Formula  Symmetry  Case  Method  Remark  Result  lab value
Nb₅SiC₆  P31m  -  DFT-PBE  doubtful  N(E) within ~0.4 eV of EF 0.393 states/eV per atom  -
rhombohedral BiI₃  -  nanosheet, number of layers: 2  PBEsol+D3(BJ)  -  VBM depth below vacuum 6.14 eV  BiI3 (R-3): ionisation energy = 6.3 eV (film, ultraviolet photoelectron spectroscopy)
Mn₂SbBi  P-6m2  (11-20)-oriented surface, 4.2 Å thick  DFT-PBE  -  surface energy γ 0.61 J/m2  -
Mg₂GeSiN₄  Pc  Si_Ge⁰, 32-atom simulation cell, with respect to the elemental phases  r²SCAN+D3(BJ)  doubtful: it includes the strain energy of another functional's geometry  E_form -2.72 eV  -